Computed values

Formula & Symmetry & Theory & Calculated band gap [eV] & measured \\
\hline
Bi$_4$In$_2$S$_9$ (bismuth indium sulfide) & P-3c1 & r²SCAN+rVV10 & 0.9 & - \\
Na$_3$VF$_6$ (sodium vanadium fluoride) & P2$_1$/c & r²SCAN+U & 1.9 & - \\
Sr2P2Se6 & P21/c & r²SCAN+rVV10 & 2.6 & - \\
LaFe$_2$P$_2$ (lanthanum iron phosphide) & I4/mmm & DFT-r2SCAN & 0.0 & band gap 0 eV (a metal, no gap) \\
tetragonal tungsten bronze Nb$_5$Ba$_3$O$_{15}$ & - & DFT-r2SCAN & 0.0 & - \\
SrAgInF$_6$ (strontium silver indium fluoride) & P4$_2$nm & DFT-r2SCAN & 2.6 & - \\
BiAgSeS & P6$_3$mc & r²SCAN+rVV10 & 1.0 & - \\